DFT results

Mn₂Fe₃Ni₃ (space group P-4m2); DFT-r2SCAN; largest atomic moment: 3.62 μB; magnetisation: 2.27 T; size of the spin polarisation at Fermi level: 42 %; lead of parallel spins over the best other order: 51 meV per magnetic atom
HfCr6Ge5As (space group Pm); DFT-r2SCAN; largest atomic moment: 2.57 μB; magnetisation: 0.00 T; size of the spin polarisation at Fermi level: 0.00 %; lead of parallel spins over the best other order: -148 meV per magnetic atom
KMn₄As₃ (space group P4/mmm); DFT-r2SCAN; largest atomic moment: 3.96 μB; magnetisation: 0.00 T; lead of parallel spins over the best other order: -388 meV per magnetic atom
MgV₂O₃ (space group P-3m1); r2SCAN+U; largest atomic moment: 2.17 μB; magnetisation: 0.00 T; lead of parallel spins over the best other order: -288 meV per magnetic atom
Co₃Ni (space group Pm-3m); DFT-r2SCAN; largest atomic moment: 1.99 μB; magnetisation: 1.71 T; size of the spin polarisation at Fermi level: 67 %; lead of parallel spins over the best other order: 172 meV per magnetic atom
Pb2MoO4 (space group P21/c); r2SCAN+U; largest atomic moment: 1.17 μB; magnetisation: 0.21 T; lead of parallel spins over the best other order: 2 meV per magnetic atom
Ta₃VC₄ (space group Cmmm); DFT-r2SCAN; largest atomic moment: 1.05 μB; magnetisation: 0.00 T; size of the spin polarisation at Fermi level: 0.00 %; lead of parallel spins over the best other order: -45 meV per magnetic atom
Fe₃Te (space group Pmmn); DFT-r2SCAN (remark: the magnetic order is undecided); largest atomic moment: 2.95 μB; magnetisation: 1.35 T; size of the spin polarisation at Fermi level: 8 %; lead of parallel spins over the best other order: 1 meV per magnetic atom
Li2NiSnO4 (space group P2/m); DFT-r2SCAN; largest atomic moment: 1.64 μB; magnetisation: 0.00 T; lead of parallel spins over the best other order: -5 meV per magnetic atom
Ag2Ni2(TeO3)3 (space group R3); r2SCAN+U; largest atomic moment: 1.72 μB; magnetisation: 0.00 T; lead of parallel spins over the best other order: -3 meV per magnetic atom
NbP₄O₁₂ (space group Pbcn); DFT-r2SCAN (remark: the magnetic order is undecided); largest atomic moment: 0.50 μB; magnetisation: 0.05 T; lead of parallel spins over the best other order: 0.0 meV per magnetic atom
V₅S₈ (space group C2/m); DFT-r2SCAN (remark: the magnetic order is undecided); largest atomic moment: 1.57 μB; magnetisation: 0.06 T; vs expt.: ordered moment = 1.5 μB (for V, neutron diffraction)
HfVO₃ (space group R3c); DFT-HSE06; largest atomic moment: 2.17 μB; magnetisation: 0.00 T; lead of parallel spins over the best other order: -37 meV per magnetic atom
RbIrNbO₆ (space group P2); DFT-r2SCAN (remark: the magnetic order is undecided); largest atomic moment: 1.04 μB; magnetisation: 0.13 T; lead of parallel spins over the best other order: -11 meV per magnetic atom
MnV₅O₁₂ (space group C2/m); r2SCAN+U; largest atomic moment: 3.76 μB; magnetisation: 0.45 T; lead of parallel spins over the best other order: 6 meV per magnetic atom
Ni₁₃O₂₀ (space group P-1); r2SCAN+U; largest atomic moment: 1.55 μB; magnetisation: 0.46 T; lead of parallel spins over the best other order: 4 meV per magnetic atom
MgV₂N₃ (space group P6₃/mmc); DFT-r2SCAN (remark: the magnetic order is undecided); largest atomic moment: 0.23 μB; magnetisation: 0.15 T; size of the spin polarisation at Fermi level: 62 %; lead of parallel spins over the best other order: 1 meV per magnetic atom
Mn₂NiAl₂B₂ (space group Cmmm); DFT-r2SCAN; largest atomic moment: 2.34 μB; magnetisation: 0.00 T; size of the spin polarisation at Fermi level: 0.00 %; lead of parallel spins over the best other order: -123 meV per magnetic atom
LuCuO3 (space group Pnma); r2SCAN+U; largest atomic moment: 0.86 μB; magnetisation: 0.00 T
CrTi₂V₂O₈ (space group P1); r2SCAN+U; largest atomic moment: 2.33 μB; magnetisation: 0.09 T; lead of parallel spins over the best other order: -59 meV per magnetic atom
W₂O₃ (space group R-3c); r2SCAN+U; largest atomic moment: 1.60 μB; magnetisation: 1.13 T
LiPd₄O₅ (space group P4₂/m); DFT-r2SCAN; largest atomic moment: 0.21 μB; magnetisation: 0.00 T; lead of parallel spins over the best other order: -5.4 meV per magnetic atom
spinel Co₃Se₄; DFT-r2SCAN (remark: the magnetic order is undecided); largest atomic moment: 2.05 μB; magnetisation: 0.00 T
ReMn3Al5Si3 (space group P4mm); DFT-r2SCAN (remark: the magnetic order is undecided); largest atomic moment: 2.80 μB; magnetisation: 0.17 T; size of the spin polarisation at Fermi level: 30 %; lead of parallel spins over the best other order: 0.0 meV per magnetic atom